Fe2C [Pbcm] was studied in r2SCAN, where its lattice constant a equals 4.530 Å, its lattice constant b equals 4.961 Å, its lattice constant c equals 4.847 Å, its density equals 7.544 g/cm³, its mean distance to the nearest neighbour equals 1.946 Å and its shortest distance between two atoms equals 1.941 Å. In experiments on Fe2C (phase not stated), the density is 7.16 g/cm³ (X-ray density). Within r2SCAN, Fe2ZrO5 [Cmcm] is found to have a lattice constant a of 3.795 Å, a lattice constant b of 10.07 Å and a lattice constant c of 10.38 Å. Within r2SCAN, vanadium incorporated on the Si sublattice (site 2 of 3) in orthorhombic BaSi2 (site fraction 1/16) is found to have a lattice constant a of 8.936 Å, a lattice constant b of 6.834 Å, a lattice constant c of 11.57 Å, a mean distance from the doped site to its 3 nearest neighbours of 2.614 Å and a change in volume per atom of -0.291 %. Within r2SCAN, Si incorporated on the Ge sublattice in hexagonal BaGaGe [#194] (doped with 6.25% silicon) is found to have a lattice constant a of 4.334 Å, a lattice constant c of 20.53 Å, a mean distance from the doped site to its 3 nearest neighbours of 2.483 Å and a change in volume per atom of -0.204 %. MoO3-II [#11] was studied in r²SCAN+rVV10, where its lattice constant a equals 3.906 Å, its lattice constant b equals 3.677 Å, its lattice constant c equals 7.078 Å and its β of the conventional cell equals 103.5 °. Experiment gives it a = 3.954, b = 3.687, c = 7.095 Å (on the paper's own axes). Within r2SCAN, tetragonal Ba2As [#139] is found to have a lattice constant a of 5.030 Å and a lattice constant c of 18.02 Å. As measured, it has a = 5.13, c = 17.36 Å (diffraction). Within PBEsol, spinel CdIn2O4 [Fd-3m] is found to have a lattice constant a of 9.191 Å. Experimentally, CdIn2O4 (Fd-3m) has a = 9.167 Å (spinel). monoclinic Hf2SnS4Se2 [#8] was studied in HSE06+D3, where its lattice constant a equals 14.01 Å, its lattice constant b equals 3.663 Å, its lattice constant c equals 8.900 Å, its density equals 5.783 g/cm³, its mean distance to the nearest neighbour equals 2.541 Å and its β of the conventional cell equals 106.7 °.